Computed values

| formula | symmetry | case | expt. | theory | theoretical band gap [eV] |
|---|---|---|---|---|---|
| Zn4(NH2)4ClF3 | Cm | - | - | DFT (r2SCAN) | 3.54 |
| MoO3 | Ama2 | - | MoO3 (orthorhombic alpha-MoO3, Pnma): band gap = 3.2 eV | r²SCAN+rVV10 | 1.84 |
| ordered Cd0.5Zn0.5S | I-42d | - | - | G0W0 with spin-orbit coupling | 2.91 |
| Mg2CdTe3 | P42/mmc | - | - | hybrid DFT (HSE06) | 2.37 |
| yttrium oxytungstate | P212121 | - | - | hybrid DFT (HSE06) | 4.98 |
| MgSbSe2I | P21/m | - | - | HSE06+D3 | 1.41 |
| rubidium magnesium bromide (Rb2MgBr4) | I4/mmm | start: r²SCAN | - | GW (G0W0@r²SCAN) | 6.76 |
| lithium iodide (Li7I8) | Cm | - | - | G0W0 with spin-orbit coupling | 3.50 |
| 10H-ZnS | P63mc | - | ZnS (phase not stated): band gap = 3.8 eV (n-type) | an optimally tuned hybrid with spin-orbit coupling | 4.09 |
| aluminum tin telluride (Al4SnTe4) | Pa-3 | - | - | HSEsol | 1.90 |
| calcium magnesium phosphide (CaMg2P2) | P-3m1 | - | - | r²SCANh | 2.24 |
| Al3Ba2BS8 | Pm | - | - | DFT (r2SCAN) | 3.74 |
| yttrium silver tin telluride (YAgSnTe3) | Imm2 | - | - | HSEsol | 1.01 |
| B3AsSe2 | R3m | - | - | hybrid DFT (HSE06) | 1.89 |
| Cu2BeTiSe4 | P-42m | - | - | DD-RSH-CAM with spin-orbit coupling | 2.64 |
| Rb4Pt3S5 | R-3 | - | - | hybrid DFT (HSE06) | 2.71 |
| BeZn2SiAsPSe2 | Pmm2 | - | - | hybrid DFT (HSE06) | 1.39 |
| NbBO4 | I41/a | - | - | hybrid DFT (HSE06) | 4.00 |
| La2Si2P5H | P21 | - | - | DFT (r2SCAN) | 0.71 |
| potassium germanyl phosphate | Pna21 | - | - | DFT (r2SCAN) | 4.42 |
| yttrium boride (YB) | R-3m | - | - | r²SCAN+D4 | 0.00 |
| ruthenium titanium silicide (Ru2TiSi) | Fm-3m | - | band gap = 0.24 eV (polycrystal) | DFT (r2SCAN) | 0.11 |
| Mo3WBi12Te2O36 | P1 | - | - | hybrid DFT (HSE06) | 3.11 |
| OsRu3Ba11KH24O3F | Pm | - | - | hybrid DFT (HSE06) | 3.14 |